DFT results

triclinic C₁₃H₁₁N₃O [P-1, no. 2]
functional: r²SCAN+rVV10 shifted to the HSE06 gap
refractive index extrapolated to infinite wavelength: 1.81
high-frequency dielectric constant ε∞: 3.29
refractive index n (λ = 589 nm): 1.88
optical anisotropy Δn in the long-wavelength limit: 0.308
birefringence Δn at 589 nm: 0.366
Abbe's number: 16

SrAl4Te7 [Pmn21]
functional: r²SCAN+rVV10 shifted to the HSE06 gap
refractive index extrapolated to infinite wavelength: 2.59
high-frequency dielectric constant ε∞: 6.73
refractive index n (λ = 589 nm): 2.83
optical anisotropy Δn in the long-wavelength limit: 0.082
birefringence Δn at 589 nm: 0.110
lowest photon energy with direct absorption coefficient α_dir ≥ 1 μm⁻¹: 2.82 eV

tetragonal Ba₃Sc₂O₅I₂ [I4/mmm, no. 139]
functional: r²SCAN shifted to the HSE06 gap + spin-orbit coupling
refractive index extrapolated to infinite wavelength: 2.02
high-frequency dielectric constant ε∞: 4.09
refractive index n (λ = 589 nm): 2.07
optical anisotropy Δn in the long-wavelength limit: 0.017
birefringence Δn at 589 nm: 0.021
Abbe's number: 31

triclinic C₂₂H₁₆Cl₄CuS₁₈ [P-1, no. 2]
functional: r²SCAN+rVV10 shifted to the HSE06 gap
refractive index extrapolated to infinite wavelength: 2.59
high-frequency dielectric constant ε∞: 6.72
refractive index n (λ = 589 nm): 2.04
optical anisotropy Δn in the long-wavelength limit: 0.594
birefringence Δn at 589 nm: 1.260
lowest photon energy with direct absorption coefficient α_dir ≥ 1 μm⁻¹: 0.83 eV

orthorhombic calcium copper plutonium sulfide CaCuPuS₃ [Cmcm, no. 63]
functional: r²SCAN shifted to the HSE06 gap
refractive index extrapolated to infinite wavelength: 2.60
high-frequency dielectric constant ε∞: 6.75
refractive index n (λ = 589 nm): 2.90
optical anisotropy Δn in the long-wavelength limit: 0.233
birefringence Δn at 589 nm: 0.672
lowest photon energy with direct absorption coefficient α_dir ≥ 1 μm⁻¹: 1.81 eV

rhombohedral PmCl₂F [R3m, no. 160]
functional: r²SCAN+rVV10 shifted to the HSE06 gap
refractive index extrapolated to infinite wavelength: 1.78
high-frequency dielectric constant ε∞: 3.18
refractive index n (λ = 589 nm): 1.81
optical anisotropy Δn in the long-wavelength limit: 0.053
birefringence Δn at 589 nm: 0.055
Abbe's number: 44

triclinic C₃₈H₃₆ [P-1, no. 2]
functional: r²SCAN+rVV10 shifted to the HSE06 gap
refractive index extrapolated to infinite wavelength: 2.17
high-frequency dielectric constant ε∞: 4.70
optical anisotropy Δn in the long-wavelength limit: 1.156
birefringence Δn at 589 nm: 2.112
lowest photon energy with direct absorption coefficient α_dir ≥ 1 μm⁻¹: 1.89 eV
calculated absorption edge offset above Eg: 0.20 eV

orthorhombic lanthanum bismuth fluoride La₂BiF₁₁ [Ibam, no. 72]
functional: r²SCAN shifted to the HSE06 gap
refractive index extrapolated to infinite wavelength: 1.54
high-frequency dielectric constant ε∞: 2.36
refractive index n (λ = 589 nm): 1.56
optical anisotropy Δn in the long-wavelength limit: 0.069
birefringence Δn at 589 nm: 0.072
Abbe's number: 31

TlCrO3 [Pnma]
functional: r²SCAN+U shifted to the HSE06 gap
refractive index extrapolated to infinite wavelength: 2.52
high-frequency dielectric constant ε∞: 6.33
refractive index n (λ = 589 nm): 2.77
optical anisotropy Δn in the long-wavelength limit: 0.041
birefringence Δn at 589 nm: 0.052
lowest photon energy with direct absorption coefficient α_dir ≥ 1 μm⁻¹: 2.09 eV

orthorhombic iridium fluoride IrF₄ [P2₁2₁2₁, no. 19]
functional: r²SCAN shifted to the HSE06 gap
refractive index extrapolated to infinite wavelength: 2.07
high-frequency dielectric constant ε∞: 4.27
refractive index n (λ = 589 nm): 2.56
optical anisotropy Δn in the long-wavelength limit: 0.132
birefringence Δn at 589 nm: 0.379
lowest photon energy with direct absorption coefficient α_dir ≥ 1 μm⁻¹: 2.20 eV

triclinic C₁₀H₈CdClN₃O₂ [P-1, no. 2]
functional: r²SCAN+rVV10 shifted to the HSE06 gap
refractive index extrapolated to infinite wavelength: 1.79
high-frequency dielectric constant ε∞: 3.21
refractive index n (λ = 589 nm): 1.85
optical anisotropy Δn in the long-wavelength limit: 0.376
birefringence Δn at 589 nm: 0.445
Abbe's number: 19

cubic rubidium strontium uranium oxide Rb₄SrU₃O₁₂ [Im-3m, no. 229]
functional: r²SCAN shifted to the HSE06 gap + spin-orbit coupling
refractive index extrapolated to infinite wavelength: 1.96
high-frequency dielectric constant ε∞: 3.83
refractive index n (λ = 589 nm): 2.01
Abbe's number: 22
lowest photon energy with direct absorption coefficient α_dir ≥ 1 μm⁻¹: 3.56 eV
calculated absorption edge offset above Eg: 0.23 eV

orthorhombic strontium vanadium oxide SrV₃O₉ [C222₁, no. 20]
functional: r²SCAN shifted to the HSE06 gap
refractive index extrapolated to infinite wavelength: 2.19
high-frequency dielectric constant ε∞: 4.80
optical anisotropy Δn in the long-wavelength limit: 0.717
birefringence Δn at 589 nm: 1.392
lowest photon energy with direct absorption coefficient α_dir ≥ 1 μm⁻¹: 1.61 eV
calculated absorption edge offset above Eg: 0.06 eV

tetragonal strontium zinc chloride SrZnCl₄ [I4₁/a, no. 88]
functional: r²SCAN+rVV10 shifted to the HSE06 gap
refractive index extrapolated to infinite wavelength: 1.76
high-frequency dielectric constant ε∞: 3.08
refractive index n (λ = 589 nm): 1.78
optical anisotropy Δn in the long-wavelength limit: 0.015
birefringence Δn at 589 nm: 0.017
Abbe's number: 45

lepidocrocite (FeO(OH)) [Cmc2₁, no. 36]
functional: r²SCAN+U+rVV10 shifted to the HSE06 gap
refractive index extrapolated to infinite wavelength: 2.05
high-frequency dielectric constant ε∞: 4.19
refractive index n (λ = 589 nm): 2.14
optical anisotropy Δn in the long-wavelength limit: 0.261
birefringence Δn at 589 nm: 0.334
Abbe's number: 15
experiment: refractive index 2.51 (lepidocrocite, γ, at 589 nm, greatest principal value); FeO(OH) (goethite, Pnma): size of the birefringence 0.14 (at 589 nm, gamma minus alpha)

monoclinic rubidium potassium plutonium fluoride Rb₂KPuF₆ [C2/m, no. 12]
functional: r²SCAN shifted to the HSE06 gap
refractive index extrapolated to infinite wavelength: 1.44
high-frequency dielectric constant ε∞: 2.08
refractive index n (λ = 589 nm): 1.45
optical anisotropy Δn in the long-wavelength limit: 0.011
birefringence Δn at 589 nm: 0.011
Abbe's number: 71

monoclinic rubidium tungsten bromide RbWBr₆ [C2/c, no. 15]
functional: r²SCAN+U+rVV10 shifted to the HSE06 gap
refractive index extrapolated to infinite wavelength: 2.42
high-frequency dielectric constant ε∞: 5.83
refractive index n (λ = 589 nm): 2.26
optical anisotropy Δn in the long-wavelength limit: 0.153
birefringence Δn at 589 nm: 0.339
lowest photon energy with direct absorption coefficient α_dir ≥ 1 μm⁻¹: 1.27 eV

ZrMoO5 [C2/c]
functional: r²SCAN shifted to the HSE06 gap
refractive index extrapolated to infinite wavelength: 1.98
high-frequency dielectric constant ε∞: 3.92
refractive index n (λ = 589 nm): 2.04
optical anisotropy Δn in the long-wavelength limit: 0.146
birefringence Δn at 589 nm: 0.165
Abbe's number: 23

orthorhombic Na₂GeBr₄ [Pbam, no. 55]
functional: r²SCAN+rVV10 shifted to the HSE06 gap
refractive index extrapolated to infinite wavelength: 2.04
high-frequency dielectric constant ε∞: 4.18
refractive index n (λ = 589 nm): 2.14
optical anisotropy Δn in the long-wavelength limit: 0.023
birefringence Δn at 589 nm: 0.030
Abbe's number: 15

monoclinic iron niobium oxide FeNbO₄ [C2/m, no. 12]
functional: r²SCAN+U shifted to the HSE06 gap
refractive index extrapolated to infinite wavelength: 2.15
high-frequency dielectric constant ε∞: 4.62
refractive index n (λ = 589 nm): 2.23
optical anisotropy Δn in the long-wavelength limit: 0.069
birefringence Δn at 589 nm: 0.078
Abbe's number: 19

TbErAg2Se4 [Cmm2]
functional: r²SCAN shifted to the HSE06 gap
refractive index extrapolated to infinite wavelength: 2.75
high-frequency dielectric constant ε∞: 7.57
refractive index n (λ = 589 nm): 3.07
optical anisotropy Δn in the long-wavelength limit: 0.076
birefringence Δn at 589 nm: 0.038
lowest photon energy with direct absorption coefficient α_dir ≥ 1 μm⁻¹: 2.33 eV

tetragonal cesium thallium osmium oxide CsTlOsO₄ [I-4, no. 82]
functional: r²SCAN+rVV10 shifted to the HSE06 gap
refractive index extrapolated to infinite wavelength: 1.95
high-frequency dielectric constant ε∞: 3.79
refractive index n (λ = 589 nm): 2.06
optical anisotropy Δn in the long-wavelength limit: 0.190
birefringence Δn at 589 nm: 0.215
lowest photon energy with direct absorption coefficient α_dir ≥ 1 μm⁻¹: 2.58 eV

tetragonal yttrium silver cadmium fluoride YAgCdF₆ [P4₂nm, no. 102]
functional: r²SCAN shifted to the HSE06 gap
refractive index extrapolated to infinite wavelength: 1.51
high-frequency dielectric constant ε∞: 2.27
refractive index n (λ = 589 nm): 1.52
optical anisotropy Δn in the long-wavelength limit: 0.023
birefringence Δn at 589 nm: 0.024
Abbe's number: 66

CuAsOSe [P21]
functional: r²SCAN shifted to the HSE06 gap
refractive index extrapolated to infinite wavelength: 2.72
high-frequency dielectric constant ε∞: 7.42
refractive index n (λ = 589 nm): 3.21
optical anisotropy Δn in the long-wavelength limit: 0.160
birefringence Δn at 589 nm: 0.311
lowest photon energy with direct absorption coefficient α_dir ≥ 1 μm⁻¹: 1.87 eV

rhombohedral strontium lead bromide SrPb₃Br₈ [R-3m, no. 166]
functional: r²SCAN shifted to the HSE06 gap + spin-orbit coupling
refractive index extrapolated to infinite wavelength: 2.12
high-frequency dielectric constant ε∞: 4.48
refractive index n (λ = 589 nm): 2.23
optical anisotropy Δn in the long-wavelength limit: 0.103
birefringence Δn at 589 nm: 0.121
Abbe's number: 12

monoclinic C₄H₁₀Cl₄NbS₂ [P2₁, no. 4]
functional: r²SCAN+rVV10 shifted to the HSE06 gap
refractive index extrapolated to infinite wavelength: 1.85
high-frequency dielectric constant ε∞: 3.41
refractive index n (λ = 589 nm): 1.81
optical anisotropy Δn in the long-wavelength limit: 0.064
birefringence Δn at 589 nm: 0.117
lowest photon energy with direct absorption coefficient α_dir ≥ 1 μm⁻¹: 1.85 eV

rhombohedral Pb₄InSb₃O₁₃ [R3m, no. 160]
functional: r²SCAN shifted to the HSE06 gap
refractive index extrapolated to infinite wavelength: 2.19
high-frequency dielectric constant ε∞: 4.80
refractive index n (λ = 589 nm): 2.28
optical anisotropy Δn in the long-wavelength limit: 0.014
birefringence Δn at 589 nm: 0.016
lowest photon energy with direct absorption coefficient α_dir ≥ 1 μm⁻¹: 2.98 eV

tetragonal magnesium gallium selenide MgGa₂Se₄ [I-42m, no. 121]
functional: r²SCAN+rVV10 shifted to the HSE06 gap
refractive index extrapolated to infinite wavelength: 2.46
high-frequency dielectric constant ε∞: 6.05
refractive index n (λ = 589 nm): 2.66
optical anisotropy Δn in the long-wavelength limit: 0.013
birefringence Δn at 589 nm: 0.045
lowest photon energy with direct absorption coefficient α_dir ≥ 1 μm⁻¹: 2.29 eV
experiment: MgGa2Se4 (I-4): size of the birefringence 0.048 (at 546 nm, polarizing microscope with Berek compensator)

trigonal NaOsTeO₆ [P312, no. 149]
functional: r²SCAN shifted to the HSE06 gap
refractive index extrapolated to infinite wavelength: 2.16
high-frequency dielectric constant ε∞: 4.68
refractive index n (λ = 589 nm): 2.42
optical anisotropy Δn in the long-wavelength limit: 0.464
birefringence Δn at 589 nm: 0.814
lowest photon energy with direct absorption coefficient α_dir ≥ 1 μm⁻¹: 2.25 eV

tetragonal TiGeVO₆ [P4₂nm, no. 102]
functional: r²SCAN+U shifted to the HSE06 gap
refractive index extrapolated to infinite wavelength: 2.31
high-frequency dielectric constant ε∞: 5.35
refractive index n (λ = 589 nm): 2.41
optical anisotropy Δn in the long-wavelength limit: 0.112
birefringence Δn at 589 nm: 0.119
Abbe's number: 18

rhombohedral BaCo₃V₂O₈(OH)₂ [R-3m, no. 166]
functional: r²SCAN+U shifted to the HSE06 gap
refractive index extrapolated to infinite wavelength: 2.02
high-frequency dielectric constant ε∞: 4.09
refractive index n (λ = 589 nm): 2.09
optical anisotropy Δn in the long-wavelength limit: 0.045
birefringence Δn at 589 nm: 0.040
Abbe's number: 21

cubic Na₄FeI₆F [F-43m, no. 216]
functional: r²SCAN+U+rVV10 shifted to the HSE06 gap
refractive index extrapolated to infinite wavelength: 1.87
high-frequency dielectric constant ε∞: 3.50
refractive index n (λ = 589 nm): 2.26
lowest photon energy with direct absorption coefficient α_dir ≥ 1 μm⁻¹: 2.08 eV
calculated absorption edge offset above Eg: 0.30 eV
lowest photon energy with direct absorption coefficient α_dir ≥ 10 μm⁻¹: 2.41 eV